First-principles data

| formula | symmetry | case | functional | remark | volume per atom [Å^3/atom] | lab value |
|---|---|---|---|---|---|---|
| AlB2PAs2 | Imm2 | -2% uniaxial strain along [010] | r²SCAN | - | 15.6 | - |
| tetragonal KLiO | P4/nmm | - | TPSS | - | 13.8 | - |
| rhombohedral ordered Mg0.2Hg0.6Zn0.2Te | R3m | -2.4% uniaxial strain along [11-20] | r²SCAN | - | 33.5 | - |
| KTlCu4Nb2S8 | Pm | +1% biaxial strain in the (100) plane | GGA-PBEsol | - | 22.9 | - |
| rhombohedral ordered In0.5Al0.5N | R-3m | at 5 GPa | GGA-PBEsol | - | 10.2 | - |
| monoclinic Ti2CuPdAl2 | C2/m | - | r²SCAN | - | 15.1 | - |
| monoclinic ordered Si0.5Ge2.5P4 | Cc | - | r²SCAN | - | 21.8 | - |
| cubic RuPtP | F-43m | - | HSE | - | 14.2 | - |
| monoclinic AlAsSe3 | C2/m | - | MACE-MPA-0+D3(BJ) (machine-learned potential) | - | 25.7 | - |
| orthorhombic Hf2MoTiN2 | Amm2 | - | OFR2 | - | 13.5 | - |
| Ti3Cu4Sn2 | P-62m | - | vdW-DF3-opt1 | - | 15.6 | - |
| tetragonal ordered BaCa2PSb0.5As0.5 | I4mm | - | LDA | - | 34.8 | - |
| WRh | Pmma | +2.4% biaxial strain in the (010) plane | GGA-PBEsol | - | 15.0 | - |
| α-SnSe | Pnma | +0.8% uniaxial strain along [100] | rVV10 | - | 29.0 | unstrained SnSe (Fm-3m): volume = 27.27 Å³/atom (diffraction) |
| orthorhombic Fr2CuAgTiTe4 | C222 | - | GGA-PBEsol | - | 33.5 | - |
| orthorhombic SrMg2Ti2O7 | Imm2 | at 12 GPa | AM05+U | doubtful | 10.5 | - |